Calculated properties

With GGA-PBE, we obtain for hcp Zn (P6₃/mmc, #194) (-2% uniaxial strain along [0001]) a DOS near EF (about ±0.2 eV) of 0.182 states/eV per atom and an average electron speed at the Fermi level of 14.37 10⁵ m/s.
Calculations on PtCo₂As₂ (Ibam, #72) with GGA-PBE yield a formation enthalpy of -0.09 eV per atom.
Calculations on Sn2ZrTiO6 (Amm2) (+1.5% biaxial strain in the (001) plane) with r²SCAN yield a largest Sn–ligand distance in the first coordination shell of 2.593 Å and a lattice strain perpendicular to the (001) planes of -1.472 %.
With GGA-PBEsol, we obtain for Co2Pt2SiGe (P-6m2) a DOS near EF (about ±0.2 eV) of 0.698 states/eV per atom, a spin polarisation near the Fermi level of -13.70 % and a maximum spin magnetic moment on a single atom of 0.729 Bohr magnetons.
With GGA-PBEsol, we obtain for Sc₃InGaN₅ (Cm, #8) (-1.2% biaxial strain in the (001) plane) a V/N of 11.0 Å³ per atom.
Calculations on FeMn (Pm3̄m, #221) (at 10 GPa) with PET-OMat-S (machine-learned potential) yield a V/N of 10.6 Å³ per atom.
Calculations on a sheet of Ga4Te2SeS (-1.2% biaxial strain in its plane) with HSE06@PBE yield a computed bandgap of 2.26 eV.
With HSE06@PBE, we obtain for CsInO₂ (P6₃/mmc, #194) a computed minimum vertical band gap of 3.597 eV.
With MACE-MPA-0 (machine-learned potential), we obtain for Ni3Cu3Sn2 (Amm2) (+1.5% biaxial strain in the (001) plane, other dimensions held) a strain energy Es of 5.268 meV atom⁻¹ and a mean in-plane stress (negative in compression) of 3.954 GPa.
Calculations on ZnSnO₃ (R32, #155) (+2.4% biaxial strain in the (0001) plane) with PBEsol+D3(BJ) yield a computed minimum vertical band gap of 0.883 eV. In the lab, unstrained ZnSnO3 (R-3) shows a band gap of 3.7 eV (powder, optical absorption).
Calculations on GaAl₂ (C2/c, #15) (at 16 GPa) with GGA-PBE yield a computed bandgap of 0.00 eV.
Calculations on a sheet of AlVSe4 with GGA-PBEsol yield a workfunction of 5.50 eV.
Calculations on Li₂TiWO₆ (R3, #146) (-2.4% uniaxial strain along [0001]) with GGA-PBE yield an a-axis lattice constant of 5.141 Å, a lattice constant c of 13.38 Å, a ρ_calc of 5.554 g/cm3, an avg. NN distance rNN of 1.893 Å, a minimum distance from O to its nearest neighbors of 1.846 Å and a largest O–ligand distance in the first coordination shell of 2.280 Å.
Calculations on ferroelectric LiNbO₃ (started as Cc) with GGA-PBE yield a ΔE (vs. R3̄c phase) of -30.11 meV atom⁻¹.
Calculations on CsCl-type TiNi (at 7.5 GPa) with PET-MAD-S 1.6 (machine-learned potential) yield a V/N of 12.7 Å³ per atom. In the lab, TiNi (P21/m) at ambient pressure shows a volume of 13.73 Å³/atom (diffraction).
Calculations on ZrTi3Ge4Si4 (C2) (+1% uniaxial strain along [001]) with r²SCAN yield a V/N of 15.7 Å³ per atom.
With rVV10, we obtain for MoReSe4 (P-6m2) (remark: doubtful) a DOS near EF (about ±0.2 eV) of 0.581 states/eV per atom and a maximum spin magnetic moment on a single atom of 0.536 Bohr magnetons.
With MACE-MPA-0+D3(BJ) (machine-learned potential), we obtain for ordered As₂S₁.₅Se₁.₅ (Cm, #8) (-1.5% biaxial strain in the (100) plane) a strain energy Es of 2.282 meV atom⁻¹ and a mean in-plane stress (negative in compression) of -1.073 GPa.
Calculations on VNiI₂F (C2/m, #12) with GGA-PBEsol yield a ρ_calc of 6.016 g/cm3, an avg. NN distance rNN of 2.337 Å, an a-axis lattice constant of 7.908 Å, a b-axis length of 7.374 Å, a lattice constant c of 7.350 Å and a β (conventional cell) of 99.85 degrees.
Calculations on ordered Si₁.₂₅Ge₁.₇₅N₄ (P1, #1) with GGA-PBEsol (remark: doubtful: it includes the strain energy of another functional's geometry) yield a formation enthalpy of -0.64 eV per atom.
With GGA-PBEsol, we obtain for In6GaP7 (R3m) a harmonic average of the effective mass of holes over crystal directions of 0.130 m₀.
Calculations on Gd₂GaAlO₆ (R3̄, #148) with HSEsol yield a computed bandgap of 6.27 eV.
With GGA-PBE, we obtain for VPtNi (Imm2, #44) (+2% uniaxial strain along [100]) a DOS near EF (about ±0.2 eV) of 0.835 states/eV per atom, an average electron speed at the Fermi level of 3.342 10⁵ m/s, a strain energy Es of 4.349 meV atom⁻¹ and an applied uniaxial stress (σ > 0 for tension) of 4.438 GPa.
Calculations on 3R-WS₂ (-2.4% biaxial strain in the (0001) plane) with GFN1-xTB (tight binding) yield an electron effective mass of 0.66 m₀.
With PET-OMat-S+D3(BJ) (machine-learned potential), we obtain for ordered MoSe₁.₇₅Te₀.₂₅ (Cm, #8) a formation enthalpy of -0.63 eV per atom.
With GGA-PBE, we obtain for ordered Mg₀.₇₅Zn₀.₂₅O (Imm2, #44) (+2% uniaxial strain along [100], other dimensions held) a static k value of 9.9.
With GGA-PBEsol, we obtain for CsVBr3 (P63/mmc) (+3% biaxial strain in the (0001) plane, other dimensions held) a maximum spin magnetic moment on a single atom of 2.487 Bohr magnetons, a strain energy Es of 5.171 meV atom⁻¹ and a mean in-plane stress (negative in compression) of 0.871 GPa. As measured, unstrained CsVBr3 (CsNiCl3 type, P63/mmc) has an ordered moment of 1.8 μB (for V, extrapolated to 0 K, neutron diffraction).
Calculations on a two-dimensional structure of CuCdAsBr with r2SCAN+D3(BJ) (remark: doubtful) yield a workfunction of 5.29 eV.
Calculations on 21R-SiC (R3m, #160) with PET-MAD-S 1.6+D3(BJ) (machine-learned potential) yield a V/N of 10.2 Å³ per atom. Experiment gives SiC (P3m1) a volume of 10.33 Å³/atom (diffraction).
Calculations on ordered Mg₀.₅Zn₀.₅O (R3m, #160) (+2.4% uniaxial strain along [11-20], other dimensions held) with LDA yield a computed minimum vertical band gap of 1.485 eV. In experiments on Mg0.5Zn0.5O (alloy, P63mc), the band gap is 4.5 eV (film).
Calculations on WZ InAs with PET-OMat-S (machine-learned potential) yield a V/N of 29.7 Å³ per atom. Experiment gives InAs (F-43m) a volume of 27.79 Å³/atom (diffraction).
Calculations on ordered CdS₀.₅Se₀.₅ (P4̄m2, #115) (-1.5% biaxial strain in the (110) plane) with HSE06@PBE yield a computed minimum vertical band gap of 1.500 eV.